Calculated properties

Calculations on MgHfTiAg [P4mm] with PBEsol yield a volume per atom of 18.8 A^3/atom.

With r²SCAN+D3(BJ), we obtain for CH5NS2 [Pc] (at 4 GPa) a volume per atom of 10.6 A^3/atom.

Calculations on AuSeO3 [P21/m] with PBEsol yield a volume per atom of 13.3 A^3/atom.

Calculations on NbIrGa5 [P4/mmm] with PET-OMat-S (machine-learned potential) yield a volume per atom of 16.9 A^3/atom.

Calculations on MnCoLiAu6 [Cm] with r2SCAN yield a volume per atom of 16.2 A^3/atom.

Calculations on BaNi3 [R-3m] (biaxial ε_∥ = +3%, (0001) plane) with r2SCAN yield a volume per atom of 20.2 A^3/atom.

With MACE-MPA-0 (machine-learned potential), we obtain for NiCo2Sn2 [Pmma] a volume per atom of 15.0 A^3/atom.

With r2SCAN, we obtain for LaMnAl6 [P4/mmm] (treated as non-magnetic) a volume per atom of 19.0 A^3/atom.

With PBEsol, we obtain for Pb4Cd2Se5Te [P-3m1] a volume per atom of 27.0 A^3/atom.

With r2SCAN, we obtain for Fe3In [P63/mmc] a volume per atom of 14.1 A^3/atom.

With r2SCAN, we obtain for TiSi4C5 [R3m] (+2% [1-100] uniaxial strain) a volume per atom of 11.0 A^3/atom.

Calculations on YNiAl4Sn2 [R-3m] with r²SCAN+rVV10 yield a volume per atom of 20.8 A^3/atom.

In experiments on V3O5 (C2/c), the volume is 10.17 Å³/atom (diffraction). With PBEsol, we obtain for high-temperature trivanadium pentoxide [C2/c] a volume per atom of 10.0 A^3/atom.

In experiments on LaAlO3 (Pm-3m), the volume is 11.11 Å³/atom (diffraction). Calculations on cubic perovskite LAO with PET-OMat-S (machine-learned potential) yield a volume per atom of 11.1 A^3/atom.

Calculations on Ru3Pt2Ag [Cm] (biaxial ε_∥ = +1%, (001) plane) with PET-OMAD-S (machine-learned potential) yield a volume per atom of 14.6 A^3/atom.

With PET-OMAD-S (machine-learned potential), we obtain for Sc2Al [P63/mmc] (+1% biaxial strain in the (10-10) plane) a volume per atom of 20.9 A^3/atom.

When ZnS (P63mc) is measured, the volume is 19.81 Å³/atom (diffraction). Calculations on wurtzite ZnS [P63mc] with AM05 yield a volume per atom of 19.4 A^3/atom.

With SevenNet-0+D3(BJ) (machine-learned potential), we obtain for CFN [I4mm] a volume per atom of 15.5 A^3/atom.

Calculations on Sr2PtAg [R3m] with HSE06 yield a volume per atom of 35.5 A^3/atom.

Measurements on CO2 (Pa-3) at ambient pressure find a volume of 14.82 Å³/atom (150 K, diffraction). With r²SCAN+D3(BJ), we obtain for carbon dioxide-III (P = 0.5 GPa) a volume per atom of 13.3 A^3/atom.

Calculations on Cr2AgCu [P4/mmm] with r2SCAN yield a volume per atom of 14.6 A^3/atom.

Calculations on Lu3SnC [Pm-3m] with LDA yield a volume per atom of 19.8 A^3/atom.

Calculations on Gd3S2F4 [I4/mmm] (+3% [001] uniaxial strain) with PBEsol yield a volume per atom of 16.3 A^3/atom.

Calculations on Zr5TaGe4 [P4/m] (-1% biaxial strain in the (001) plane) with r2SCAN yield a volume per atom of 18.7 A^3/atom.

With HSE06, we obtain for Y3ScGa2Se6 [Cm] (-0.8% biaxial strain in the (100) plane) a volume per atom of 24.0 A^3/atom.

With HSE06, we obtain for CeSn [Pm-3m] a volume per atom of 30.1 A^3/atom.

With HISS, we obtain for ScNaSnS4 [Imma] a volume per atom of 23.1 A^3/atom.

With r2SCAN, we obtain for Sc5GaN6 [C2/m] (biaxial ε_∥ = +1%, (001) plane) a volume per atom of 11.3 A^3/atom.

Calculations on NpIr2Si2 [P4/nmm] with PET-OMat-S (machine-learned potential) (remark: not the ground state) yield a volume per atom of 16.8 A^3/atom.

With r2SCAN, we obtain for IrCoNi2Al4 [Pmm2] a volume per atom of 12.1 A^3/atom.

Calculations on Mg3NiAu2 [P4/mmm] with r2SCAN yield a volume per atom of 16.2 A^3/atom.

Calculations on In4AlP4Sb [Imm2] with PBEsol yield a volume per atom of 25.9 A^3/atom.